| crystal | symmetry | expt. | theory | high-frequency dielectric constant ε∞ (r2SCAN) |
|---|---|---|---|---|
| ordered BeTe0.75Se0.25 | P-4m2 | - | r2SCAN | 6.62 |
| In3ScS6 | R3 | - | r2SCAN | 7.72 |
| Cu2SrGeSe4 | Ama2 | - | r2SCAN | 8.29 |
| Zn3SrO4 | Cm | - | r2SCAN | 3.90 |
| ordered Ga0.75Al0.25N | Pm | - | r2SCAN | 5.07 |
| RuC4O4 (ruthenium tetracarbonyl) | Ibam | - | r2SCAN | 3.57 |
| ordered PbZr0.5Ti0.5O3 | I4mm | PbZr0.5Ti0.5O3 (perovskite, P4mm): electronic permittivity = 5.64 (film, spectroscopic ellipsometry) | r2SCAN | 6.02 |
| Zn2MgO3 | Cmc21 | - | r2SCAN | 3.63 |
| As4S10 (arsenic pentasulfide) | R3c | - | r2SCAN | 4.01 |
| BaC4O4 (barium squarate) | I4/mcm | - | r2SCAN | 3.16 |
| ScLaS3 | Pnma | - | r2SCAN | 7.15 |
| Sn2Bi2Te5 | P-3m1 | - | r2SCAN | 28.39 |